DFT results

With DFT-PBE, we obtain for BiPtSb in #146 a DOS near E_F (about ±0.4 eV) of 0.288 states/eV per atom. With optB88-vdW, we obtain for Hf11MgSi8 in #83 a DOS near E_F (about ±0.4 eV) of 0.557 states/eV per atom. Calculations on Nb3MoCo12 in P4/mmm with DFT (LDA) yield a DOS near E_F (about ±0.4 eV) of 1.040 states/eV per atom. With DFT (r2SCAN), we obtain for SiMo4Ge7 in Pm (+0.5% biaxial strain in the (001) plane) a DOS near E_F (about ±0.4 eV) of 0.119 states/eV per atom, a strain energy E_s of 0.866 meV per atom and a mean biaxial stress (tension positive) of 1.788 GPa. Calculations on VWNb2O8 in #35 (ε_biax = -4.5% in the (001) plane, all other strains zero) with DFT (LDA) yield a DOS near E_F (about ±0.4 eV) of 0.449 states/eV per atom, a degree of spin polarisation around E_F of 13.62 % and a maximum atom-resolved spin moment of 1.359 μB. Calculations on PtNiCo2Ge2Si2 in #99 with DFT-PBE (remark: doubtful) yield a DOS near E_F (about ±0.4 eV) of 0.520 states/eV per atom. Calculations on Ti2NbVO8 in C2/m (at 6 GPa) with DFT-PBE yield a DOS near E_F (about ±0.4 eV) of 0.359 states/eV per atom, a degree of spin polarisation around E_F of 73.22 % and a maximum atom-resolved spin moment of 1.520 μB. With DFT-PBE, we obtain for Fe6ZrGe6 in #191 ([1-100]–[11-20] shear strain: +1.5%) a DOS near E_F (about ±0.4 eV) of 0.859 states/eV per atom, a degree of spin polarisation around E_F of -20.41 %, a maximum atom-resolved spin moment of 1.943 μB, a strain energy E_s of 0.609 meV per atom and a τ_shear of 0.961 GPa. When unstrained Fe6ZrGe6 (P6/mmm) is measured, the ordered moment is 1.96 μB (for Fe, 2 K, powder neutron diffraction).